{"formula": "LuYAl2O6", "sg": "P21/m", "xc": "G0W0 with the Bethe-Salpeter equation (from r²SCAN)", "calculated optical energy gap from BSE on top of G0W0 [eV]": 7.83, "G0W0-BSE energy of the first direct exciton [eV]": 7.88, "calculated binding energy of the exciton associated with the optical gap [eV]": 0.86}
{"formula": "protoenstatite (MgSiO3)", "xc": "G0W0 with the Bethe-Salpeter equation (from r²SCAN)", "calculated optical energy gap from BSE on top of G0W0 [eV]": 7.55, "G0W0-BSE energy of the first direct exciton [eV]": 7.55, "calculated binding energy of the exciton associated with the optical gap [eV]": 0.75, "expt.": "MgSiO3 (enstatite, Pbca): band gap = 8.8 eV (300 K, normal-incidence specular reflectance)"}
{"formula": "Sr2BN2Cl", "sg": "R-3m", "xc": "G0W0 with the Bethe-Salpeter equation (from r²SCAN)", "remark": "estimated for the indirect exciton, with the direct one at 4.10 eV", "calculated optical energy gap from BSE on top of G0W0 [eV]": 3.62}
{"formula": "LiAlS2", "sg": "Pna21", "xc": "G0W0 with the Bethe-Salpeter equation (from r²SCAN)", "calculated optical energy gap from BSE on top of G0W0 [eV]": 5.77, "G0W0-BSE energy of the first direct exciton [eV]": 5.78, "calculated binding energy of the exciton associated with the optical gap [eV]": 0.56}
{"formula": "β-LiGaO2", "xc": "G0W0 with the Bethe-Salpeter equation (from r²SCAN)", "calculated optical energy gap from BSE on top of G0W0 [eV]": 5.63, "G0W0-BSE energy of the first direct exciton [eV]": 5.63, "calculated binding energy of the exciton associated with the optical gap [eV]": 0.50, "expt.": "band gap = 5.2 eV"}
{"formula": "CsN3", "sg": "C2/m", "xc": "G0W0 with the Bethe-Salpeter equation (from r²SCAN)", "remark": "estimated for the indirect exciton, with the direct one at 4.69 eV", "calculated optical energy gap from BSE on top of G0W0 [eV]": 4.51}
{"formula": "K3TaS4", "sg": "I-43m", "xc": "G0W0 with the Bethe-Salpeter equation (from r²SCAN)", "calculated optical energy gap from BSE on top of G0W0 [eV]": 3.46, "G0W0-BSE energy of the first direct exciton [eV]": 3.46, "calculated binding energy of the exciton associated with the optical gap [eV]": 0.97}
{"formula": "RbTaCl6", "sg": "C2/c", "xc": "G0W0 with the Bethe-Salpeter equation (from r²SCAN)", "calculated optical energy gap from BSE on top of G0W0 [eV]": 3.46, "G0W0-BSE energy of the first direct exciton [eV]": 3.46, "calculated binding energy of the exciton associated with the optical gap [eV]": 1.67}
{"formula": "Tl3VO4", "sg": "Imm2", "xc": "G0W0 with the Bethe-Salpeter equation (from r²SCAN)", "remark": "estimated for the indirect exciton, with the direct one at 3.51 eV", "calculated optical energy gap from BSE on top of G0W0 [eV]": 3.33}
{"formula": "alpha-SrTa2O6", "xc": "G0W0 with the Bethe-Salpeter equation (from r²SCAN)", "calculated optical energy gap from BSE on top of G0W0 [eV]": 4.64, "G0W0-BSE energy of the first direct exciton [eV]": 4.64, "calculated binding energy of the exciton associated with the optical gap [eV]": 0.64, "expt.": "band gap = 4.4 eV (powder, diffuse-reflection absorption spectroscopy)"}
{"formula": "RbCaAs", "sg": "P4/nmm", "xc": "G0W0 with the Wannier-Mott model (from r²SCAN)", "remark": "with the Wannier-Mott model standing in for that equation, estimated for the indirect exciton, with the direct one at 2.55 eV", "calculated optical energy gap from BSE on top of G0W0 [eV]": 2.39}
{"formula": "calcite-type ZnCO3", "xc": "G0W0 with the Bethe-Salpeter equation (from r²SCAN)", "remark": "estimated for the indirect exciton, with the direct one at 6.12 eV", "calculated optical energy gap from BSE on top of G0W0 [eV]": 5.15}